Compound  Space group  Case  lab value  Functional  Remark  top zone-centre optical mode [cm^-1]
AgAu2N  P4/mmm, tetragonal  -  -  PET-OMat-S (machine-learned potential)  without LO-TO splitting  472
zinc-blende Si0.5Ge0.5  F-43m, cubic  3 GPa  Si0.5Ge0.5 (diamond-type random alloy, Fd-3m): highest zone-centre phonon = 490 cm⁻¹ (film, 300 K, Raman scattering)  PET-OMat-S (machine-learned potential)  without LO-TO splitting  414
Y2GaAl3N6  Cm  -  -  MACE-MPA-0 (machine-learned potential)  without LO-TO splitting  714
BN  P6_3/mmc, hexagonal  -  highest zone-centre phonon = 1370 cm⁻¹ (hexagonal, Lorentz oscillator parameters from literature infrared data)  vdW-DF-cx  without LO-TO splitting  1348
ZrTe2  P-3m1, trigonal  -  -  optB88-vdW  without LO-TO splitting  209
CuNi3  Pm-3m, cubic  -  -  EAM (force field)  without LO-TO splitting  310
Mg7S5Se2  I-4m2, tetragonal  -  -  SevenNet-l3i5+D3(BJ) (machine-learned potential)  without LO-TO splitting  398
FeCr3S8  R-3, rhombohedral  -  -  MACE-MPA-0 (machine-learned potential)  without LO-TO splitting  328